[r²SCAN+D3(BJ)] trigonal Sn₃TaS₄Se₄ [P3m1, trigonal]: volume = 24.6 Å³/atom
[PBEsol] VRh3 [Pm-3m], +0.75% uniaxial strain along [111]: lowest optical phonon at the zone centre (negative if imaginary) = 119.9 cm⁻¹
[MACE-MPA-0 (machine-learned potential)] MnCoRuSn [Pmmm]: highest zone-centre vibration of the computed cell = 261.8 cm⁻¹, energy of mixing from MnCo2Sn and MnRu2Sn in the P4/mmm structure = 32.56 meV/atom
[PET-OMat-S+D3(BJ) (machine-learned potential)] monoclinic ZrS₃ (zirconium trisulphide) [P2₁/m, monoclinic], uniaxial strain ∥ [100]: -2%: volume = 19.9 Å³/atom
[r²SCAN+SOC] tetragonal AlPt₂Mo₄Nb [P4̄m2, tetragonal], using the NbMo₄Pt₂Cu cell parameters: calculated band gap = 0.00 eV
[r2SCAN] NiAg2Cu3 [P2/m]: formation energy = 0.15 eV/atom
[r2SCAN] rhombohedral TlRb₂NaBr₆ [R3̄, rhombohedral]: density = 4.210 g/cm³, mean distance to the nearest neighbour = 2.919 Å, lattice constant a = 8.018 Å, lattice constant c = 18.65 Å, mean distance from the Br site to its 2 nearest neighbours = 2.842 Å
[PBEsol] K2Na2TiTe4 [C222], -1% biaxial strain in the (100) plane: energy relative to the unstrained cell = 0.351 meV/atom, mean in-plane stress, positive in tension = -0.150 GPa
[r²SCAN+SOC] orthorhombic WRuN [Imma, orthorhombic]: density of states within about 0.2 eV of the Fermi level = 0.558 states/eV per atom
[LDA+U] 2H-YCuO2 [P63/mmc]: static dielectric constant = 9.6
[rev-vdW-DF2] rhombohedral AlSiS [R3̄m, rhombohedral], 1 GPa: volume = 21.0 Å³/atom
[AM05] pyrite-type silicon(IV) oxide [Pa3̄, cubic], 3 GPa: volume = 7.3 Å³/atom [experiment: SiO2 (P3221) at ambient pressure: volume = 13.03 Å³/atom (diffraction)]